Calculated properties

Formula; Space group; Case; Functional; Remark; Result; measured
BaLa15Ni8O32; P1; -; r2SCAN+U; -; net moment 0.05 μB per atom; -
Ni2RuAl2Te; P4/nmm; -; r2SCAN; -; "shear modulus 35 GPa; Young's modulus 85 GPa"; -
Be2ZnH6; Ibam; -; derived from HSE06, and from the study of self-trapping (r2SCAN, with the carrier's self-interaction removed), with any spin-orbit correction; -; calculated band gap, with any spin-orbit shift, less the depth of the self-trapped hole's level 2.53 eV; -
Nb3Al2C2(0001); P6_3/mmc; -; the study of adsorption in HSE06+D4 (starting from r2SCAN's structures); -; adsorption energy of H by HSE06+D4 -0.48 eV; -
KTaO3; Pm-3m; -; evGW0 from r2SCAN; -; least direct gap by evGW0 4.83 eV; smallest direct gap = 4.35 eV (single crystal, spectroscopic ellipsometry)
Sr3LuScO6; R-3c; -; HSE06; -; "calculated least direct gap 5.40 eV; calculated band gap with spin-orbit coupling 5.36 eV"; -
ZrGa2Al; I4/mmm; -; r2SCAN; -; net moment 0.00 μB per atom; -
GaAlN2; Pmc2_1; beryllium incorporated on the aluminum sublattice (Be_Al); r2SCAN, against HSE06's band edges; -; "defect's deepest level, from the nearer band edge 0.94 eV; defect's acceptor level, above the valence-band top 0.94 eV"; -
La4Y2O9; C2/m; -; G0W0 from r2SCAN, before the exciton; -; calculated band gap by G0W0, before the exciton 5.70 eV; -
KHf2Ti3C4O2; P-3m1; -; r2SCAN; -; "shear modulus 133 GPa; Young's modulus 322 GPa"; -
orthorhombic BeSiN2; Pna2_1; neutral nitrogen vacancy defect (v_N), μ_N at the N-rich limit; r2SCAN; -; defect formation energy 6.34 eV; -
PbGe7Si8S32; P-4; -; r2SCANh; -; net moment 0.00 μB per atom; -
Zn19Hf20N40; Cm; (010) surface; r2SCAN; -; surface energy 1.71 J/m²; -
β-SnSe; Cmcm; -; r2SCAN+rVV10; -; "exfoliation energy 31.2 meV/Å²; exfoliation energy without the dispersion term 14.0 meV/Å²"; -
CeTe2O6(010); P2_1/c; -; r2SCAN; -; surface energy 0.54 J/m²; -
CaSc4O6; C2/m; -; r2SCAN; -; net moment 0.00 μB per atom; -
Sb4SiTe7; P-3m1; -; r2SCAN+D4; -; bulk modulus 30 GPa; -
Sc2Hf2ZrGe3; Cmcm; (110) surface; r2SCAN; -; work function 4.30 eV; -
CdSc8In22TcS48; R3; -; r2SCAN; the magnetic order is undecided; "largest atomic moment 2.00 μB; magnetisation 0.02 T; lead of parallel spins over the best other order 0.0 meV per magnetic atom"; -
CsSc10Hf4S24; P2/m; -; r2SCAN+rVV10; -; "density 3.42 g/cm³; energy above competing phases 48 meV/atom; cohesive energy 5.69 eV/atom; states at Fermi level 0.26 per eV per atom"; -
LaTaO4; P2/c; -; r2SCAN; -; bulk modulus 146 GPa; -
CuNiMn2S4; I-42m; -; r2SCAN; -; "density 3.96 g/cm³; energy above competing phases 30 meV/atom; cohesive energy 4.08 eV/atom"; -
Sr15GeO16; R3m; neutral Sr vacancy, Sr-rich; r2SCAN; -; defect formation energy 3.18 eV; -
Y3Cd2Ga4Si2(0001); P-3m1; -; r2SCAN; -; surface energy 0.72 J/m²; -